When tetragonal MoAu2Cu intermetallic (space group P4/mmm) is calculated with PET-OMat-S (machine-learned potential), the cell volume per atom is 15.7 Å³ per atom.
We ran HSE06+D3 on trigonal S (sulfur) (space group P3_221) (uniaxially strained by +0.75% along [0001]) and found that its cell volume per atom is 27.0 Å³ per atom. Experiment gives unstrained S (Fddd) a volume of 25.78 Å³/atom (diffraction).
When tetragonal TiMoVCrC2 (space group P4mm) is calculated with DFT-r2SCAN, the cell volume per atom is 11.1 Å³ per atom.
When monoclinic yttrium indium gallium selenide Y4In3GaSe2 (space group Pm) is calculated with DFT-PBEsol, the cell volume per atom is 24.0 Å³ per atom.
When rhombohedral Au3SbSeTe3 (space group R3m) is calculated with DFT-PBEsol, the cell volume per atom is 25.2 Å³ per atom.
We ran DFT (LDA) on Al2Ga2PAsSb2 (space group Amm2) and found that its cell volume per atom is 24.5 Å³ per atom.
We ran DFT-r2SCAN on tetragonal Ta2CuAl intermetallic (space group I4/mmm) and found that its cell volume per atom is 15.6 Å³ per atom.
We ran Stillinger-Weber (force field) on Hg5SSeTe3 (space group Cm) and found that its cell volume per atom is 30.6 Å³ per atom.
We ran optB86b-vdW on cubic Ag3SeO4F (space group P-43m) and found that its cell volume per atom is 14.8 Å³ per atom.
We ran DFT (LDA) on monoclinic Pb3S2Se (space group C2/c) (-2.4% (001) biaxial strain) and found that its cell volume per atom is 25.4 Å³ per atom.
We ran rVV10 on Mg2Nb2IBr7 (space group Cm) and found that its cell volume per atom is 27.3 Å³ per atom.
We ran SOGGA11 on trigonal strontium calcium oxide SrCa2O3 (space group P-3m1) (under 2 GPa pressure) and found that its cell volume per atom is 15.3 Å³ per atom.
When orthorhombic GaNbO4 (gallium niobate) (space group Pnc2) is calculated with r²SCAN+D3(BJ)-ATM, the cell volume per atom is 10.6 Å³ per atom. In experiments on GaNbO4 (C2), the volume is 12.59 Å³/atom (diffraction).
We ran rVV10 on trigonal Hf2S2SeTe (space group P3m1) and found that its cell volume per atom is 25.4 Å³ per atom.
When hexagonal neodymium gold zinc silicide Nd2AuZnSi2 (space group P-6m2) (under 6 GPa pressure) is calculated with PET-OMat-S (machine-learned potential), the cell volume per atom is 20.5 Å³ per atom.
We ran PBEsol+D3(BJ) on body-centered tetragonal indium (uniaxially strained by +1% along [001]) and found that its cell volume per atom is 24.3 Å³ per atom. Experiment gives unstrained In (I4/mmm) a volume of 26.14 Å³/atom (diffraction).
When cubic SrMg4Sc intermetallic (space group F-43m) (uniaxially strained by +2.4% along [110]) is calculated with PET-OMat-S (machine-learned potential), the cell volume per atom is 27.3 Å³ per atom.
We ran N12 on trigonal CdHg5S2Te4 (space group P3m1) and found that its cell volume per atom is 32.0 Å³ per atom.
We ran DFT (LDA) on trigonal cadmium zinc sulfide CdZn2S3 (space group P3m1) (+0.8% (11-20) biaxial strain) and found that its cell volume per atom is 20.3 Å³ per atom.
When TiInSn (space group Cmcm) is calculated with DFT-r2SCAN, the cell volume per atom is 20.7 Å³ per atom.
We ran vdW-DF3-opt1 on TaW2Ge6 (space group C222) and found that its cell volume per atom is 15.4 Å³ per atom.
When hexagonal MgRh5 intermetallic (space group P-62m) is calculated with HSE03, the cell volume per atom is 13.9 Å³ per atom.
We ran DFT-PBEsol on orthorhombic Zr5Ru intermetallic (space group Cmmm) and found that its cell volume per atom is 20.4 Å³ per atom.
When Ti2HfN3 (space group Immm) is calculated with optB88-vdW, the cell volume per atom is 10.3 Å³ per atom.
When tetragonal Y2Sc2Ge2N (space group I4/mmm) is calculated with DFT-r2SCAN, the cell volume per atom is 20.0 Å³ per atom.
When monoclinic K2HOCl (space group P2_1/m) is calculated with PBEsol+D3, the cell volume per atom is 19.9 Å³ per atom.
We ran DFT-PBEsol on LuCo2Ge2 (space group Fmmm) and found that its cell volume per atom is 14.8 Å³ per atom.
When rhombohedral barium titanate (-1.6% (11-20) biaxial strain) is calculated with rigid-ion Morse (force field) (remark: doubtful), the cell volume per atom is 12.5 Å³ per atom. In the lab, unstrained BaTiO3 (R3m) shows a volume of 12.84 Å³/atom (diffraction).
We ran MACE-MPA-0+D3(BJ) (machine-learned potential) on trigonal barium calcium sulfide Ba2CaS3 (space group P-3m1) and found that its cell volume per atom is 29.1 Å³ per atom.
We ran r²SCAN+D4 on trigonal zinc cadmium selenide ZnCdSe2 (space group P3m1) (1/1 superlattice) and found that its cell volume per atom is 25.4 Å³ per atom.
We ran DFT-r2SCAN on tetragonal gallium aluminum nitride GaAlN2 (space group P4/mmm) (uniaxially strained by -1.5% along [100]) and found that its cell volume per atom is 8.8 Å³ per atom.
When Ga4C3 (space group R-3m) (-1.6% biaxial strain in the (0001) plane) is calculated with DFT-HSE06, the cell volume per atom is 12.0 Å³ per atom.